DFT results

Calculations on a sheet of WMoSTe₃ (space group Pmc2₁) (1-layer slab) with HSE06@PBE yield a calculated bandgap energy of 1.64 eV.

Calculations on the (112̄0) face of HfSiC₂ (space group R3m) (9.9 Å thin film) with HSE06@PBE yield a calculated bandgap energy of 1.50 eV.

Calculations on the (11-20) surface of PbSnSSe (space group R3m) (8.5 Å film) with PBE0@PBE yield a calculated bandgap energy of 2.19 eV.

With HSEsol, we obtain for a sheet of Hf2Pt2Se3STe4 (remark: doubtful: the cells may differ in a second way, such as a distortion that only some of them made, so their differences needn't come from the stated change) a calculated bandgap energy of 0.41 eV.

Calculations on the (001) face of trirutile Li₂TiF₆ (9.1 Å thin film) with r²SCAN yield a calculated bandgap energy of 5.17 eV.

Calculations on the (110) face of TaTiRu₂ (space group P4/mmm) (4.3 Å thin film) with PW91 yield a calculated bandgap energy of 0.00 eV.

Calculations on YInAlN₃ (space group P3m1) with WC yield a calculated bandgap energy of 1.50 eV.

With GW (G₀W₀@PBE), we obtain for ferroelectric LiTaO3 (space group R3c) a calculated bandgap energy of 5.21 eV. In experiments on LiTaO3 (R3c), the band gap is 4.8 eV (powder, UV-vis diffuse reflectance).

With r²SCAN, we obtain for the (100) face of Hf₃ZrTi₂N₆ (space group C2/m) (14.1 Å thin film) a calculated bandgap energy of 0.00 eV.

With RPBE, we obtain for Ir2GeSi (space group Pmm2) a calculated bandgap energy of 0.00 eV.

Calculations on the (11-20) surface of Al3P2As (space group P3m1) (3.9 Å film) with HSE06@PBE yield a calculated bandgap energy of 2.90 eV.

Calculations on InAlS₃ (space group Cc) with PBE0@PBE yield a calculated bandgap energy of 3.46 eV.

Calculations on Be₂LaScO₅ (space group Cc) with PBE yield a calculated bandgap energy of 4.36 eV.

Calculations on Mg₃H₂Cl₄ (space group I4/mmm) with PBEsol yield a calculated bandgap energy of 3.70 eV.

Calculations on the (10-11) surface of Ti3O2 (space group R-3c) (8.4 Å film) with PBEsol yield a calculated bandgap energy of 0.00 eV.

Calculations on wurtzite ZnS with HSE06@PBE yield a calculated bandgap energy of 3.23 eV. In experiments on ZnS (P63mc), the band gap is 3.91 eV (2H, 2 K, gap at Gamma).

With PBEsol+D3(BJ), we obtain for a sheet of CdCl2 (space group P-4m2) (4 layers) a calculated bandgap energy of 3.02 eV. When bulk CdCl2 (phase not stated) is measured, the band gap is 6.7 eV (35 K, approximate, onset of interband transition above exciton peak, reflectance).

With r²SCAN, we obtain for the (001) face of ε-FeSi (space group P2₁3) (4.4 Å thin film) a calculated bandgap energy of 0.00 eV. In the lab, bulk FeSi (cubic B20, P213) shows a band gap of 0.07 eV (single crystal, infrared reflectivity).

Calculations on LiSr₂Ge₃ (space group Pnnm) with PBE yield a calculated bandgap energy of 0.00 eV.

With HSEsol, we obtain for a sheet of ordered In₀.₅Ga₀.₅Se (space group P6₃mc) (1-layer slab) a calculated bandgap energy of 2.44 eV.

With HSE06@PBE, we obtain for tetragonal BaSnF₄ a calculated bandgap energy of 4.42 eV.

With HSE06@PBE, we obtain for a sheet of ordered SnS₀.₅Se₀.₅ (space group P2₁/m) (layer count 2) a calculated bandgap energy of 1.09 eV.

With WC, we obtain for SrSn₂Pb (space group P4/mmm) a calculated bandgap energy of 0.00 eV.

Calculations on the (112̄0) face of ordered Ga₀.₅Al₀.₅N (space group P3m1) (7.9 Å thin film) with PBEsol+D3 yield a calculated bandgap energy of 2.20 eV.